DFT results

When ScNiP [F-43m, no. 216] is calculated with r2SCAN (remark: without LO-TO splitting), the top optical phonon is 314 cm⁻¹.
We ran PBEsol on ScYAl2O6 [I-42m] (remark: without LO-TO splitting) and found that its top optical phonon is 821 cm⁻¹.
We ran PBEsol on zinc-blende Si0.5Ge0.5 (remark: without LO-TO splitting) and found that its top optical phonon is 407 cm⁻¹. Experimentally, Si0.5Ge0.5 (diamond-type random alloy, Fd-3m) has a highest zone-centre phonon of 490 cm⁻¹ (film, 300 K, Raman scattering).
We ran SevenNet-0 (machine-learned potential) on BaPbZr2O6 [Pmm2, no. 25] (remark: without LO-TO splitting) and found that its top optical phonon is 679 cm⁻¹.
We ran PBEsol on ordered In0.5Ga0.5Se [P4/mmm, no. 123] (remark: without LO-TO splitting) and found that its top optical phonon is 158 cm⁻¹.
When AgO4I [I-42m] (-1% biaxial strain in the (001) plane) is calculated with PBE+D3(BJ) (remark: without LO-TO splitting), the top optical phonon is 765 cm⁻¹.
We ran PBE on wurtzite AlAs (remark: without LO-TO splitting) and found that its top optical phonon is 349 cm⁻¹. Experimentally, AlAs (zinc blende, F-43m) has a highest zone-centre phonon of 363 cm⁻¹ (Raman).
We ran PBE on KScO2 [R-3m, no. 166] ((0001) in-plane biaxial strain of +1.6%) (remark: without LO-TO splitting) and found that its top optical phonon is 492 cm⁻¹.
We ran PBE+D3(BJ) on In2AlSb3 [P3m1, no. 156] (remark: without LO-TO splitting) and found that its top optical phonon is 309 cm⁻¹.
We ran PBEsol on RbYOSe [Pmm2, no. 25] (remark: without LO-TO splitting) and found that its top optical phonon is 414 cm⁻¹.
When ordered In0.5Al0.5N [Pmn2_1, no. 31] (at a pressure of 6 GPa) is calculated with MACE-MPA-0 (machine-learned potential) (remark: without LO-TO splitting), the top optical phonon is 744 cm⁻¹.
When ZnN2 [I4/mmm, no. 139] is calculated with PBEsol (remark: without LO-TO splitting), the top optical phonon is 1895 cm⁻¹.